Calculated properties

BaCdO2 (P4/nmm) by DFT (PBEsol) → computed smallest direct gap 1.694 eV
Na2LiCa6N3Se3 (C2/m), +3% biaxial strain parallel to (100), zero out-of-plane strain by mBEEF → computed smallest direct gap 1.408 eV
GeO2 (P21/c) by r2SCAN meta-GGA → computed smallest direct gap 3.939 eV [measured: GeO2 (rutile, P42/mnm): band gap = 4.68 eV]
C10H18Br2N4S2Sn (P-1), -2.4% uniaxial strain parallel to [010] by HSE06+D3(BJ) (remark: doubtful: the cells may differ in a second way, such as a distortion that only some of them made, so their differences needn't come from the stated change) → computed smallest direct gap 4.546 eV
B2NP (Pmma) by HSE06+D3(BJ) → computed smallest direct gap 1.322 eV
AgCuSO4 (I-4) by HSE06 hybrid DFT → computed smallest direct gap 2.618 eV, median energy of the optical transitions 11.61 eV
C18H10I2O2S2 (P2_1/c) by M05-2X → computed smallest direct gap 4.305 eV
Mg4SnSiO8 (P3m1), +2% uniaxial strain along [1-100], other dimensions held by DFT-LDA → computed smallest direct gap 2.915 eV
C4H16B5NO11 (P1), +0.75% biaxial strain parallel to (001) by HSE12 → computed smallest direct gap 7.692 eV
Be2Zn3S3Te2 (R3m) by r2SCAN meta-GGA → computed smallest direct gap 1.112 eV
Mg3Hg2Se5 (I-4m2), +1.5% biaxial strain in the (001) plane by MS1 → computed smallest direct gap 0.882 eV
CsRbPtH4 (I-4m2) by B1WC → computed smallest direct gap 3.800 eV
In2Te2S3 (C2/m) by r2SCAN+D3(BJ) → computed smallest direct gap 1.077 eV
C2H4O2SSe (Pc), P = 4.5 GPa by rev-vdW-DF2 → computed smallest direct gap 2.944 eV
ordered CsPt2Se0.5S2.5 (Cm) by r2SCANh → computed smallest direct gap 2.066 eV
magnesium metagermanate (Pbca) by r2SCAN meta-GGA → computed smallest direct gap 3.843 eV [measured: optical gap = 5.68 eV (polycrystal, 295 K, diffuse reflectance)]
CuAl2S3I (Cm) by HSE06 hybrid DFT → computed smallest direct gap 2.801 eV, hole mass (harmonic mean over directions) 1.006 m_e
CdGa4P4Se (Cm) by HSE06 hybrid DFT → computed smallest direct gap 2.134 eV, hole mass (harmonic mean over directions) 0.255 m_e
ordered Ba0.5Ca0.5SnO3 (P4/mmm) by DD-r2SCANH → computed smallest direct gap 4.174 eV
Ba2HfO4 (I4/mmm) by HSE06@PBE → computed smallest direct gap 5.196 eV
KAu2P (I-42d), -1.5% biaxial strain parallel to (001) by HSE06 hybrid DFT (remark: doubtful) → computed smallest direct gap 1.268 eV, hole mass (harmonic mean over directions) 0.272 m_e, energy relative to the unstrained cell 0.987 meV/atom, mean in-plane stress, positive in tension -0.328 GPa
cinnabar cadmium(II) telluride (P3_121) by B3PW91 (remark: doubtful) → computed smallest direct gap 1.338 eV [measured: CdTe (F-43m): band gap = 1.5 eV (bulk)]
Cu6PNbS8 (P-4m2) by DFT (PBEsol) → computed smallest direct gap 1.295 eV
β-SnSe (Cmcm), at 0.5 GPa by r2SCAN+rVV10 → computed smallest direct gap 0.542 eV [measured: SnSe (orthorhombic layered, Pnma) at ambient pressure: smallest direct gap = 1.06 eV (single crystal, 300 K, spectroscopic ellipsometry)]
K2SBr3Cl3 (Fmm2) by SCAN → computed smallest direct gap 2.039 eV
InGaAl3P5 (R3m), +3.6% biaxial strain in the (0001) plane by DFT-LDA → computed smallest direct gap 0.904 eV
C8H12O4 (P-1), P = 8 GPa by DD-r2SCANH → computed smallest direct gap 6.678 eV
SiBi4Se7 (P-3m1), -4.5% biaxial strain parallel to (0001) by SCAN0 → computed smallest direct gap 1.583 eV
ordered In0.5Ga0.25Al0.25N (Imm2), +2% biaxial strain parallel to (001) by mTASK → computed smallest direct gap 1.580 eV
VRuFeIn (F-43m) by HSE06 hybrid DFT (remark: doubtful) → computed smallest direct gap 1.556 eV
HfPtS2Se2 (Cm), in the unit cell of HfSnS2Se2 by HSE06 hybrid DFT → computed smallest direct gap 1.451 eV
WO3 (P-421m) by M06-SX → computed smallest direct gap 2.964 eV [measured: WO3 (P21/c): smallest direct gap = 3.5 eV (direct optical gap, photoelectrochemical)]